DFT results

Formula & Space group & System & experiment & Method & Remark & Result \\
\hline
InNa7O4 & Cmmm & - & - & SevenNet-l3i5 (machine-learned potential) & - & VRH shear modulus G 12.10 GPa; polycrystalline Young's modulus (Hill) 31.63 GPa; Poisson's ratio (Voigt–Reuss–Hill average) 0.307; speed of sound (longitudinal, polycrystalline) 4.017 km/s; polycrystalline shear wave velocity 2.120 km/s; Debye characteristic temperature from elastic data 272.0 K \\
Cd3HgZn2S6 & P3m1 & - & - & PET-MAD-S 1.6 (machine-learned potential) & - & VRH shear modulus G 18.33 GPa; polycrystalline Young's modulus (Hill) 50.09 GPa; single-crystal elastic constant C11 83.81 GPa; single-crystal elastic constant C12 49.29 GPa; single-crystal elastic constant C13 46.71 GPa; single-crystal elastic constant C33 111.3 GPa \\
Ga₂PBr & R3m, No. 160 & - & - & PET-OMAD-S+D3(BJ) (machine-learned potential) & - & VRH shear modulus G 16.76 GPa; polycrystalline Young's modulus (Hill) 42.57 GPa; single-crystal elastic constant C11 80.01 GPa; single-crystal elastic constant C12 23.16 GPa; single-crystal elastic constant C13 10.22 GPa; single-crystal elastic constant C33 44.96 GPa \\
GaAlNP & P3m1, No. 156 & - & - & DFT-LDA & - & VRH shear modulus G 66.81 GPa; polycrystalline Young's modulus (Hill) 169.5 GPa; single-crystal elastic constant C11 213.3 GPa; single-crystal elastic constant C12 80.44 GPa; single-crystal elastic constant C13 61.76 GPa; single-crystal elastic constant C33 265.1 GPa \\
BAlPSb & Pmm2, No. 25 & - & - & PET-OMat-S (machine-learned potential) & - & VRH shear modulus G 22.46 GPa; polycrystalline Young's modulus (Hill) 61.58 GPa; Poisson's ratio (Voigt–Reuss–Hill average) 0.371; Vickers hardness (empirical model) 3.392 GPa; speed of sound (longitudinal, polycrystalline) 5.178 km/s; polycrystalline shear wave velocity 2.347 km/s \\
TiTaNbC₃ & P3̄m1, No. 164 & P-3m1 order with 33% unlike pairs & - & SevenNet-l3i5 (machine-learned potential) & - & VRH shear modulus G 166.0 GPa; polycrystalline Young's modulus (Hill) 416.2 GPa; maximum zone-centre vibrational frequency of the computational cell 670.9 1/cm; energy per atom referenced to the P3m1 atomic arrangement 3.135 meV atom⁻¹ \\
elpasolite Cs₂LiLaI₆ & - & - & - & SevenNet-0 (machine-learned potential) & - & VRH shear modulus G 5.18 GPa; polycrystalline Young's modulus (Hill) 13.70 GPa; single-crystal elastic constant C11 19.93 GPa; single-crystal elastic constant C12 9.38 GPa; single-crystal elastic constant C44 5.12 GPa; Poisson's ratio (Voigt–Reuss–Hill average) 0.323 \\
MgCdSe₂ & I4̄2d, No. 122 & - & - & MACE-MPA-0 (machine-learned potential) & - & VRH shear modulus G 15.34 GPa; polycrystalline Young's modulus (Hill) 41.03 GPa; single-crystal elastic constant C11 53.57 GPa; single-crystal elastic constant C12 36.00 GPa; single-crystal elastic constant C13 36.49 GPa; single-crystal elastic constant C33 54.11 GPa \\
Ga₄AlSb₅ & I4̄, No. 82 & - & - & PET-MAD-S 1.6+D3(BJ) (machine-learned potential) & - & VRH shear modulus G 28.05 GPa; polycrystalline Young's modulus (Hill) 71.25 GPa; single-crystal elastic constant C11 83.19 GPa; single-crystal elastic constant C12 32.58 GPa; single-crystal elastic constant C13 39.24 GPa; single-crystal elastic constant C33 76.27 GPa \\
TiWMo2Si8 & I-4m2 & - & - & PET-OMAD-S (machine-learned potential) & - & VRH shear modulus G 138.2 GPa; polycrystalline Young's modulus (Hill) 331.8 GPa; single-crystal elastic constant C11 383.2 GPa; single-crystal elastic constant C12 51.22 GPa; single-crystal elastic constant C13 98.92 GPa; single-crystal elastic constant C33 404.5 GPa \\
Hf4S7Se & R3m & - & - & GGA-PBE & - & VRH shear modulus G 28.65 GPa; polycrystalline Young's modulus (Hill) 69.99 GPa; single-crystal elastic constant C11 82.43 GPa; single-crystal elastic constant C12 22.37 GPa; single-crystal elastic constant C13 18.88 GPa \\
VWCN & Pmm2 & - & - & MACE-MPA-0 (machine-learned potential) & - & VRH shear modulus G 128.7 GPa; polycrystalline Young's modulus (Hill) 339.1 GPa; Poisson's ratio (Voigt–Reuss–Hill average) 0.317; speed of sound (longitudinal, polycrystalline) 6.535 km/s; polycrystalline shear wave velocity 3.380 km/s; Debye characteristic temperature from elastic data 529.8 K \\
Ba₂TiZrO₆ & P4/mmm, No. 123 & on the lattice of Ba2HfZrO6 & - & PBEsol+U & - & VRH shear modulus G 88.78 GPa; polycrystalline Young's modulus (Hill) 215.8 GPa; single-crystal elastic constant C11 245.0 GPa; single-crystal elastic constant C12 70.68 GPa; single-crystal elastic constant C13 69.44 GPa \\
PbCaO2 & P-6m2 & - & - & MACE-MPA-0 (machine-learned potential) & - & VRH shear modulus G 29.51 GPa; polycrystalline Young's modulus (Hill) 80.33 GPa; single-crystal elastic constant C11 139.5 GPa; single-crystal elastic constant C12 91.41 GPa; single-crystal elastic constant C13 46.14 GPa; single-crystal elastic constant C33 222.6 GPa \\
6H-CdI2 & P3m1 & - & CdI2 (CdI2 type, P-3m1): shear modulus = 8.51 GPa (298 K, Hill average of single-crystal elastic constants, Brillouin scattering) & rVV10 & - & VRH shear modulus G 8.79 GPa; polycrystalline Young's modulus (Hill) 23.08 GPa; E − E(R3̄m) -0.03 meV atom⁻¹ \\
HgZnSe₂ & P3m1, No. 156 & - & - & SevenNet-l3i5 (machine-learned potential) & - & VRH shear modulus G 15.80 GPa; polycrystalline Young's modulus (Hill) 42.64 GPa; single-crystal elastic constant C11 65.83 GPa; single-crystal elastic constant C12 38.20 GPa; single-crystal elastic constant C13 32.34 GPa; single-crystal elastic constant C33 89.68 GPa \\
TaW₃Si₈ & I4/mmm, No. 139 & - & - & MACE-MPA-0 (machine-learned potential) & - & VRH shear modulus G 184.7 GPa; polycrystalline Young's modulus (Hill) 456.5 GPa; single-crystal elastic constant C11 561.9 GPa; single-crystal elastic constant C12 113.9 GPa; single-crystal elastic constant C13 151.0 GPa; single-crystal elastic constant C33 650.2 GPa \\
Fe₂Re & P6₃/mmc, No. 194 & - & - & SevenNet-l3i5 (machine-learned potential) & - & VRH shear modulus G 126.4 GPa; polycrystalline Young's modulus (Hill) 326.9 GPa; single-crystal elastic constant C11 456.2 GPa; single-crystal elastic constant C12 162.2 GPa; single-crystal elastic constant C13 175.1 GPa; single-crystal elastic constant C33 433.2 GPa \\
InGaAs₂ & P3m1, No. 156 & - & - & GGA-PBE & doubtful & VRH shear modulus G 27.64 GPa; polycrystalline Young's modulus (Hill) 70.58 GPa; single-crystal elastic constant C11 89.11 GPa; single-crystal elastic constant C12 40.37 GPa; single-crystal elastic constant C13 24.96 GPa; single-crystal elastic constant C33 115.9 GPa \\
diamond cubic Si & - & - & shear modulus = 66.2 GPa, Young's modulus = 162 GPa, C11 = 166 GPa (cubic, single crystal, 298 K), C12 = 63 GPa (single crystal), C44 = 79 GPa (diamond, single crystal, 298 K, p-type, 160 ohm cm, Debye-Sears effect) & DFT-LDA & - & VRH shear modulus G 62.92 GPa; polycrystalline Young's modulus (Hill) 154.9 GPa; single-crystal elastic constant C11 159.8 GPa; single-crystal elastic constant C12 63.94 GPa; single-crystal elastic constant C44 75.49 GPa \\
In3GaAl2N6 & P3m1 & - & - & MACE-MPA-0+D3(BJ) (machine-learned potential) & - & VRH shear modulus G 59.36 GPa; polycrystalline Young's modulus (Hill) 156.3 GPa; single-crystal elastic constant C11 228.6 GPa; single-crystal elastic constant C12 99.56 GPa; single-crystal elastic constant C13 84.86 GPa; single-crystal elastic constant C33 284.3 GPa \\
Rb₂PtC₂ & P3̄m1, No. 164 & - & - & r²SCAN & - & VRH shear modulus G 17.78 GPa; polycrystalline Young's modulus (Hill) 46.47 GPa; single-crystal elastic constant C11 39.50 GPa; single-crystal elastic constant C12 19.75 GPa; single-crystal elastic constant C13 8.12 GPa \\
Al2AsBi & P3m1 & - & - & LDA+SOC & doubtful & VRH shear modulus G 26.12 GPa; polycrystalline Young's modulus (Hill) 67.70 GPa; single-crystal elastic constant C11 94.47 GPa; single-crystal elastic constant C12 41.05 GPa; single-crystal elastic constant C13 28.46 GPa; single-crystal elastic constant C33 113.1 GPa \\
Al₄N₃P & Pm, No. 6 & - & - & PET-MAD-S 1.6 (machine-learned potential) & - & VRH shear modulus G 89.16 GPa; polycrystalline Young's modulus (Hill) 225.2 GPa \\
HfZrO₄ & P2₁/m, No. 11 & - & - & SevenNet-l3i5 (machine-learned potential) & - & VRH shear modulus G 39.44 GPa; polycrystalline Young's modulus (Hill) 108.0 GPa; Poisson's ratio (Voigt–Reuss–Hill average) 0.369; speed of sound (longitudinal, polycrystalline) 4.869 km/s; polycrystalline shear wave velocity 2.218 km/s; Debye characteristic temperature from elastic data 329.6 K \\
Cd₄HgSe₅ & Imm2, No. 44 & - & - & GGA-PBEsol & - & VRH shear modulus G 15.22 GPa; polycrystalline Young's modulus (Hill) 41.58 GPa \\
KScSn₂O₆ & Amm2, No. 38 & - & - & MACE-MPA-0 (machine-learned potential) & - & VRH shear modulus G 60.47 GPa; polycrystalline Young's modulus (Hill) 154.9 GPa; Poisson's ratio (Voigt–Reuss–Hill average) 0.281; speed of sound (longitudinal, polycrystalline) 6.300 km/s; polycrystalline shear wave velocity 3.476 km/s; Debye characteristic temperature from elastic data 480.2 K \\
rock-salt LaAs & Fm-3m & - & - & DFT-LDA & - & VRH shear modulus G 46.51 GPa; polycrystalline Young's modulus (Hill) 116.1 GPa; single-crystal elastic constant C11 184.4 GPa; single-crystal elastic constant C12 22.96 GPa; single-crystal elastic constant C44 31.60 GPa \\
Y3AlN4 & Pm-3m & - & - & GGA-PBEsol & - & VRH shear modulus G 128.2 GPa; polycrystalline Young's modulus (Hill) 308.9 GPa; single-crystal elastic constant C11 345.5 GPa; single-crystal elastic constant C12 88.47 GPa; single-crystal elastic constant C44 128.0 GPa \\
LiAlTe₂ & R3̄m, No. 166 & - & - & DFT-LDA & - & VRH shear modulus G 31.08 GPa; polycrystalline Young's modulus (Hill) 75.20 GPa; single-crystal elastic constant C11 105.3 GPa; single-crystal elastic constant C12 27.03 GPa; single-crystal elastic constant C13 18.86 GPa; single-crystal elastic constant C33 62.76 GPa \\
cubic perovskite BaZrO₃ & - & - & shear modulus = 97.2 GPa (polycrystal, 96% dense, 298 K), Young's modulus = 243 GPa & r²SCAN & - & VRH shear modulus G 100.8 GPa; polycrystalline Young's modulus (Hill) 250.8 GPa; single-crystal elastic constant C11 321.1 GPa; single-crystal elastic constant C12 84.33 GPa; single-crystal elastic constant C44 90.48 GPa \\
fcc Ag & - & - & shear modulus = 27 GPa, Young's modulus = 75.8 GPa (fcc, average), C11 = 124 GPa (fcc, 298 K), C12 = 93.7 GPa (single crystal, 298 K), C44 = 46.1 GPa, Poisson's ratio = 0.38 (298 K) & CHGNet 0.3.0 (machine-learned potential) & - & VRH shear modulus G 16.84 GPa; polycrystalline Young's modulus (Hill) 46.95 GPa; single-crystal elastic constant C11 87.54 GPa; single-crystal elastic constant C12 66.95 GPa; single-crystal elastic constant C44 23.42 GPa; Poisson's ratio (Voigt–Reuss–Hill average) 0.394 \\